DFT results

Within r2SCAN+D4, the (100) surface of KCdSb (P4/nmm) (11.9 Å film) is found to have an IP of 3.43 eV. Within r²SCAN, the (001) face of SnTe2 (tin ditelluride) (Pa-3) (slab thickness = 7.5 Å) is found to have an IP of 4.42 eV. Within HSE, the (100) surface of ZrS2 (Pca21) (12.8 Å film) is found to have an IP of 4.72 eV. As measured, ZrS2 (P-3m1) has an ionisation energy of 6.9 eV (single crystal, (001) face, photoemission threshold). Within HSE, the (10-10) surface of wurtzite AlAs (P63mc) (10.3 Å film) is found to have an IP of 5.79 eV. Measurements on AlAs (F-43m) find an ionisation energy of 6 eV.